Y2ZnIn in Fm-3m, neutral Y vacancy, 32-atom cell, from the pure elements; PET-OMat-S (machine-learned potential); E_f: 1.82 eV
Nb5In in P4/mmm, (110) surface, 7.2 Å film; r2SCAN meta-GGA; surface energy γ: 2.09 J/m²
Ca₃Ag₆SnSi₅ in Fmm2; DFT (PBEsol); heat of formation: -0.34 eV/atom
Pb₂O₃ (lead sesquioxide), thin film exposing the (001) face, ca. 9 Å thick, outermost lead exchanged for tin; SCAN+rVV10; valence band maximum below the vacuum level: 5.65 eV
delafossite PdCoO₂ in R-3m, point defect Nb_Co, 1-in-7 replacement; r2SCAN meta-GGA; substitutional energy: -2.28 eV
ScTaCo₂Bi₂ in Pmn2₁; DFT (PBEsol) (remark: doubtful); electron effective mass m*: 1.45 mₑ
(100) BaNiAuP surface in P4/nmm, 3.9 Å thick film; HISS; calculated energy gap: 0.73 eV
K2IrBr6 in C2/m, (001) surface, 5.9 Å film; PBEsol+SOC (remark: doubtful: it includes the strain energy of another functional's geometry); surface energy γ: 0.07 J/m²
ScZr₂Zn₃ in P4/mmm, point defect V_Zr⁰, 24-atom supercell, referenced to the pure elements; DFT (PBEsol); E_f: 2.24 eV
(001) V₂MoO₆ surface in P4₂/mnm, 16.5 Å thick film; HSE06 hybrid DFT; magnetic moment per atom: 0.44 μB/atom
AmSb (americium antimonide) in R-3m, point defect Y_Am, 1-in-14 replacement; r2SCAN meta-GGA; DOS within ~0.4 eV of E_F: 1.733 states/eV per atom; spin polarization P close to the Fermi level: 7.97 %; net spin magnetization integrated over the cell: 6.33 μ_B; largest local magnetic moment (spin contribution): 6.503 μ_B
La₂PuB₆C₃ in R-3m; DFT (PBEsol) (remark: not the ground state); volume per atom: 12.2 A^3/atom
ilmenite-type magnesium metagermanate in R-3, point defect Ti_Ge, 1-in-8 replacement; DD-r2SCANH; calculated width of the largest electronic gap close to E_F: 6.968 eV; calculated occupied-unoccupied gap: 6.968 eV [experiment: undoped MgGeO3 (Pbca): optical gap = 5.68 eV (polycrystal, 295 K, diffuse reflectance)]
HfS₃ (hafnium trisulfide) in P2₁/m; DD-r2SCANH; calculated width of the largest electronic gap close to E_F: 2.236 eV; calculated occupied-unoccupied gap: 2.236 eV [experiment: band gap = 1.95 eV]
K₂FeGeTe₄ in I-42m; PBEsol+SOC; largest local magnetic moment (spin contribution): 3.228 μ_B; largest single-atom μ_orb (magnitude): 0.096 μ_B
Mn2Ga2Si in P-3m1; DFT (PBEsol); volume per atom: 13.8 A^3/atom
Zr₅Sn₃C in P6₃/mcm, point defect V_Zr⁰ (17-fold site), 36-atom supercell, referenced to the pure elements; HSE06 hybrid DFT (remark: doubtful: it includes the strain energy of another functional's geometry); E_f: 4.42 eV
La₄PtNi₂Pd in Pmm2; PET-OMat-S (machine-learned potential); K_0: 64 GPa
SrAuGa₂Sn in Imm2; DFT (PBEsol); K_0: 63 GPa
V2AlN in P63/mmc, (11-20) surface, 7.1 Å film; HSE06 hybrid DFT (remark: doubtful: it includes the strain energy of another functional's geometry); surface energy γ: 2.38 J/m²
Na₅GaGe₂ in P2₁/m, point defect V_Na⁰ (13-fold site), 32-atom supercell; r2SCAN meta-GGA; average displacement of first-nearest-neighbor atoms away from the defect site: -0.150 angstrom; displacement d_max of the most displaced host atom: 1.291 angstrom
Co₂AsTe₂ in P6₃/mmc, atomically thin sheet, number of layers: 2; HSE06+D3(BJ); calculated energy gap: 0.00 eV
SrGa2Al in Pnma, (110) surface, 9.1 Å film; DFT-LDA (remark: doubtful: it includes the strain energy of another functional's geometry); surface energy γ: 1.00 J/m²
B₃N₂As in P3m1, point defect V_As⁰ (site 1 of 2), 48-atom supercell; GFN1-xTB (tight binding); DOS within ~0.4 eV of E_F: 0.093 states/eV per atom